Compound, Symmetry, Functional, Result, lab value
Ca4AsNSe, I4mm, HSE06, calculated minimum vertical gap between the valence and conduction bands 2.10 eV; calculated band gap including spin-orbit coupling 1.76 eV, -
CaMg11Ag, C2/m, r²SCAN, "energy width ΔE of the hyperbolic window 0.00 eV; mean ε2 over 800–2500 nm (interband only, no Drude term) 53", -
Ag5Al6, C2/m, r²SCAN, "bare plasma frequency ωpl 6.28 eV; vF,rms 9.19 ×10⁵ m/s; ρλ 12.4 ×10⁻¹⁶ Ω m²; lowest Drude plasma frequency 5.41 eV; maximum Drude plasma frequency 6.70 eV; ρ0λ along the best axis 10.8 ×10⁻¹⁶ Ω m²", -
C6H6NO6P, P21, r2SCAN+rVV10, formation energy -0.6 eV atom⁻¹, -
CaNiRhAs2, P4/nmm, r²SCAN, wavelength of the dip in reflectivity 670 nm; R at the reflectance dip 52 %, -
C24H8O6, P21/c, r2SCAN+rVV10, "effective hole mass 11° away from the [101] direction 3.2 mₑ; b-axis hole mass mh,b 5.3 mₑ; hole effective mass mh* at 25° from [100] 14 mₑ", -
Ca5MgBr12, C2/m, HSE06, calculated band gap including spin-orbit coupling 5.55 eV, -
PdIn, P213, r²SCAN, bulk modulus B0 124 GPa, -
CsErMnCl6, P312, r2SCAN+U+rVV10, ⟨q_Bader⟩(Cs) 0.90 e; ⟨q_Bader⟩(Er) 2.13 e; ⟨q_Bader⟩(Mn) 1.46 e; ⟨q_Bader⟩(Cl) -0.75 e, -
CrNi12Si3, P4/mmm, r²SCAN, ⟨q_Bader⟩(Cr) 0.87 e; ⟨q_Bader⟩(Ni) -0.18 e; ⟨q_Bader⟩(Si) 0.44 e, -
BaAgScS3, Pnma, HSE06, calculated bandgap 1.9 eV, -
C9H6Cu3O9, P21/m, r2SCAN+rVV10, bandgap pressure coefficient αP -6.7 meV/GPa; calculated derivative of the band gap with respect to ln V 0.18 eV; calculated volume deformation potential of the minimum direct band gap 2.06 eV; logarithmic volume derivative of the magnetic moment 0.09; bulk modulus of elasticity 27.2 GPa, -
W2PdPt8, C2/m, r²SCAN, "mean ε2 over 800–2500 nm (interband only, no Drude term) 76", -
anti-PbCl2-type Rb2S, -, r2SCAN+rVV10, Rb–S nearest-neighbor distance 3.22 Å, -
Hf3Mn2Pt, P4/mmm, r²SCAN, Vzz(Mn) 1.88 ×10²¹ V/m²; asymmetry parameter of the electric field gradient at Mn 0.00; magnitude of CQ(Mn) 15.0 MHz; highest Mn NQR frequency 4.49 MHz, -
InGa3N4, P3m1, r2SCAN+SOC, r2SCAN-calculated gap including spin-orbit effects 1.07 eV, "In0.25Ga0.75N (alloy, wurtzite, P63mc): band gap = 2.71 eV (film, spectroscopic ellipsometry)"